Calculated properties

Compound, Symmetry, Case, Method, Remark, Result, measured
TaNbN2, Pmma, -, PBEsol, -, electronic density of states near the Fermi level (within about 0.4 eV) 0.182 states/eV per atom, -
NiTiSi2, Pmmm, -, PBEsol, -, electronic density of states near the Fermi level (within about 0.4 eV) 0.509 states/eV per atom, -
Zr2HfN3, P-3m1, "neutral V_N center (next to 3 Hf and 3 Zr), 24-atom host supercell", PBEsol, -, electronic density of states near the Fermi level (within about 0.4 eV) 0.350 states/eV per atom, -
MoRe3S3Se2Te3, Cm, -, r2SCAN+D3(BJ)-ATM, -, electronic density of states near the Fermi level (within about 0.4 eV) 0.355 states/eV per atom, -
Nb3CN2, P-6m2, -, r2SCAN+D3(BJ), -, electronic density of states near the Fermi level (within about 0.4 eV) 0.372 states/eV per atom, -
Al2NiPt, Pmn2_1, "Ga_Ni center, doped with 12.5% gallium", PBE, -, electronic density of states near the Fermi level (within about 0.4 eV) 0.366 states/eV per atom, -
NbP, P-6m2, "neutral Nb interstitial, 36-atom cell", PBEsol, -, electronic density of states near the Fermi level (within about 0.4 eV) 0.358 states/eV per atom, -
NiCo5Fe6, Pmmm, "Zn_Co center (site 3 of 3), doped with 20% zinc", PBEsol, -, electronic density of states near the Fermi level (within about 0.4 eV) 0.967 states/eV per atom; spin polarization P close to the Fermi level -65.45 %; total spin magnetic moment of the cell 23.8 μ_B; maximum spin magnetic moment on a single atom 2.751 μ_B, -
ZrTa2N3, P-6m2, "Cl_N center (site 3 of 4), doped with 16.7% chlorine", PBEsol, -, electronic density of states near the Fermi level (within about 0.4 eV) 0.568 states/eV per atom, -
TaTiSi4, F222, -, WC, -, electronic density of states near the Fermi level (within about 0.4 eV) 0.286 states/eV per atom, -
Ga4In2AsSb5, Pm, "Sn_Sb center (site 4 of 5), doped with 10% tin", r2SCAN, -, electronic density of states near the Fermi level (within about 0.4 eV) 0.112 states/eV per atom, -
Al4CuPt3, R3, "Cd_Cu center, on 1 of 4 sublattice sites", PBEsol, -, electronic density of states near the Fermi level (within about 0.4 eV) 0.250 states/eV per atom, -
MoWSe2Te2, Pm, "I_Se center (site 1 of 4), doped with 25% iodine", r2SCAN+rVV10, "doubtful: the average over energy may be far from the value at the Fermi level itself, and can even change the other way", electronic density of states near the Fermi level (within about 0.4 eV) 0.267 states/eV per atom, -
ordered Zr0.2Ti0.8N, C2/m, "Mo_Ti center (site 2 of 2), on 1 of 12 sublattice sites", r2SCAN+rVV10, -, electronic density of states near the Fermi level (within about 0.4 eV) 0.390 states/eV per atom, -
TiSnSe4, -, free-standing 2D crystal, PBEsol, -, electronic density of states near the Fermi level (within about 0.4 eV) 0.287 states/eV per atom, -
GaZr2, I4/mcm, "neutral Ga_Zr center, 24-atom host supercell", PW91, -, electronic density of states near the Fermi level (within about 0.4 eV) 0.970 states/eV per atom, -
AuAg4In3, P-6m2, "Cd substituting for In (next to 12 In), 1 in 12", PBEsol, doubtful, electronic density of states near the Fermi level (within about 0.4 eV) 0.307 states/eV per atom, -
IrLaSi3, I4mm, -, LDA, -, electronic density of states near the Fermi level (within about 0.4 eV) 0.318 states/eV per atom, -
ordered Sn0.25Ge0.375Si0.375, P1, -, PBE, -, electronic density of states near the Fermi level (within about 0.4 eV) 0.066 states/eV per atom, -
hcp Co, P63/mmc, -, SCAN, -, electronic density of states near the Fermi level (within about 0.4 eV) 0.807 states/eV per atom; spin polarization P close to the Fermi level -69.32 %; maximum spin magnetic moment on a single atom 1.774 μ_B, "ordered moment = 1.71 μB (powder, for Co)"
Ta2PdS3Se3, -, "P_Se center (site 1 of 3) in a sheet, on 1 of 9 sublattice sites", PBE, -, electronic density of states near the Fermi level (within about 0.4 eV) 0.192 states/eV per atom, -
NbWS2Se2, P-6m2, "As_Se center, doped with 25% arsenic", LDA, -, electronic density of states near the Fermi level (within about 0.4 eV) 0.411 states/eV per atom, -
Pd2Pt2Te7S, P3m1, far configuration, PBE, -, electronic density of states near the Fermi level (within about 0.4 eV) 0.456 states/eV per atom; pair interaction energy (negative = attractive) -0.097 eV, -
LuNi2B2C (lutetium nickel borocarbide), I4/mmm, "neutral V_C center, 30-atom host supercell", LDA, -, electronic density of states near the Fermi level (within about 0.4 eV) 0.394 states/eV per atom, -